Simulation summary

crystal; symmetry; theory; mean atomic volume [Å³ per atom]; experiment
CoNiBe2; Pmc21, no. 26; r2SCAN; 9.0; -
Li2CuNbS4; P-42m, no. 111; r2SCAN; 25.2; -
SmHfN2Cl; P3m1, no. 156; r2SCAN; 18.0; -
Li5AlS4; P21/m, no. 11; HSE06; 16.5; -
B3As2PO12; C2; r2SCAN; 10.1; -
Sr2MgCd2; C2/m, no. 12; r2SCAN; 33.6; -
aluminium orthoborate; Imm2, no. 44; r2SCAN; 12.7; AlBO3 (R-3c): volume = 7.91 Å³/atom (diffraction)
Ca2ZnGe3; P63/mmc, no. 194; r2SCAN; 22.2; -
NaBaCoH6; F-43m, no. 216; r2SCAN; 12.1; -
AcNiGe2Si; I4mm, no. 107; r2SCAN; 19.1; -
KSnBr3; Pna21; r2SCAN+rVV10; 34.1; -
LaPd6B2; P6/mmm, no. 191; r2SCAN; 16.6; -
K2O2; Cmce; HSE06; 19.1; volume = 19.10 Å³/atom (diffraction)
LiZn2GaO4; Pmn21; HSE06; 11.4; -
PbPdSi(P2O7)2; P21/m, no. 11; r2SCAN+rVV10; 11.7; -
Pb2ZrTiO6; R3; r2SCAN; 13.5; -
CdPbBi2; R-3m, no. 166; r2SCAN+rVV10; 30.7; -
AgZn2GaSe4; I-42m; r2SCAN; 23.8; -
Ti4InB2C2; R3m, no. 160; r2SCAN; 11.7; -
LiLaO2; P4/mmm; r2SCAN+U; 12.9; -
Ca3Mg3Ge2S8; R3m; HSE06; 20.5; -
MgBe2P2; P-3m1, no. 164; r2SCAN; 14.3; -
Li5NdB16O28; P1, no. 1; r2SCAN; 9.6; -
K2Hg3Se4; Pbcn, no. 60; r2SCAN+rVV10; 29.0; -